At the PBEsol level, SrSbNO2 (space group Ima2) shows a volume per atom of 13 Å³ per atom. According to HISS, Sn2Si2CGe3 (space group Cm) has a volume per atom of 21 Å³ per atom. At the r²SCAN level, Pb3SnS4 (space group P4/mmm) shows a volume per atom of 26 Å³ per atom. According to r²SCAN, Si5C3Sn2 (space group Imm2) has a volume per atom of 16 Å³ per atom. At the HSE03 level, Ga5N2PAs2 (space group R3m) shows a volume per atom of 18 Å³ per atom. According to r²SCAN, 15R-ZnS (space group R3m) (+2.4% uniaxial strain along [11-20]) has a volume per atom of 20 Å³ per atom. Experimentally, unstrained ZnS (15-layer polytype, R3m) has a volume of 19.85 Å³/atom (diffraction). According to PET-OMAD-S (machine-learned potential), CdRh2Al (space group Fm-3m) has a volume per atom of 15 Å³ per atom. According to LDA, BaSi2 (space group P4_332) (-1% (111) biaxial strain) has a volume per atom of 24 Å³ per atom. Experiment gives unstrained BaSi2 (P-3m1) a volume of 25.20 Å³/atom (diffraction).